[optB88-vdW] calcite CaCO3: ΔEf = -2.47 eV/atom; vs measured: formation enthalpy -2.5018 eV/atom (calcite, 298 K)
[BLYP] orthorhombic PdS2 (remark: it relaxed far from the starting structure): ΔEf = -0.29 eV/atom; vs measured: formation enthalpy -19.4 kcal/mol, or -0.28 eV/atom (298 K)
[HSEsol] AlBr3 (aluminum bromide) in P2_1/c (remark: it relaxed far from the starting structure): ΔEf = -1.22 eV/atom; vs measured: formation enthalpy -527.2 kJ/mol (298.15 K, evaluated thermochemical table)
[DFT (LDA)] Au2HfAl intermetallic in Fm-3m: ΔEf = -0.56 eV/atom
[LAK] HoNiSb in F-43m: ΔEf = -0.87 eV/atom
[SCAN] ottemannite Sn2S3: ΔEf = -0.46 eV/atom; vs measured: formation enthalpy -263.59 kJ/mol, or -0.54639 eV/atom (298 K)
[vdW-DF-cx] alpha-CoI2 in P-3m1: ΔEf = -0.01 eV/atom; vs measured: formation enthalpy -88.7 kJ/mol, or -0.306 eV/atom (298 K)
[OFR2] VCo3 intermetallic in P6_3/mmc: ΔEf = -0.19 eV/atom